First-principles data

orthorhombic AgCNS, uniaxial [001] strain of +1% by r²SCAN => computed lowest direct band-gap energy E_dir 2.740 eV
SnGe2C3Si2 [P1], (001)-plane biaxial strain: +2.4% by HSE06 => computed lowest direct band-gap energy E_dir 0.533 eV, energy difference ΔE with respect to the unstrained lattice 13.46 meV per atom, mean in-plane stress σ∥ (positive = tensile) 6.176 GPa
Au5PS4Cl2 [Cm] by HSE06 => computed lowest direct band-gap energy E_dir 2.417 eV
MgCu2SiS2Se2 [C2] by HSE06 => computed lowest direct band-gap energy E_dir 2.506 eV, mh* (harmonic average over directions) 0.575 m_0
Ag2Zn2AlGaSe6 [P1], -3% uniaxial strain along [010] by HISS => computed lowest direct band-gap energy E_dir 1.790 eV, mh* (harmonic average over directions) 0.781 m_0
RbBrF2 [R-3m] by HSE06 => computed lowest direct band-gap energy E_dir 4.702 eV, elastic stiffness coefficient c11 19.98 GPa, elastic stiffness coefficient c12 10.30 GPa, elastic stiffness coefficient c13 13.06 GPa, elastic stiffness coefficient c33 25.40 GPa, elastic stiffness coefficient c44 -0.32 GPa
Fr3NaBrCl3 [Amm2] by HSE06 => computed lowest direct band-gap energy E_dir 4.971 eV, median of the optical transition energies 11.35 eV
K2CdSnI6 [R3] by HLE16 => computed lowest direct band-gap energy E_dir 2.144 eV
Mg2PbCl6 [P-31m], ε_biax = +3% in the (0001) plane, all other strains zero by HSE06 => computed lowest direct band-gap energy E_dir 5.186 eV, energy difference ΔE with respect to the unstrained lattice 12.45 meV per atom, mean in-plane stress σ∥ (positive = tensile) 2.497 GPa
In3Al2As2Sb3 [Cm], (001)-plane biaxial strain: +1% by HSE06 => computed lowest direct band-gap energy E_dir 0.774 eV, energy difference ΔE with respect to the unstrained lattice 1.736 meV per atom, mean in-plane stress σ∥ (positive = tensile) 0.927 GPa
h-WO3 [P6/mmm], (11-20)-plane biaxial strain: +2% by HSE06 => computed lowest direct band-gap energy E_dir 2.382 eV, energy difference ΔE with respect to the unstrained lattice 18.65 meV per atom, mean in-plane stress σ∥ (positive = tensile) 10.06 GPa [measured: unstrained WO3 (P21/c): smallest direct gap = 3.5 eV (direct optical gap, photoelectrochemical)]
Ge2SSe [R3m] by LDA (VWN) => computed lowest direct band-gap energy E_dir 1.239 eV [measured: Ge2SSe (alloy, Pnma): smallest direct gap = 1.38 eV (polarised absorption and photoreflectance)]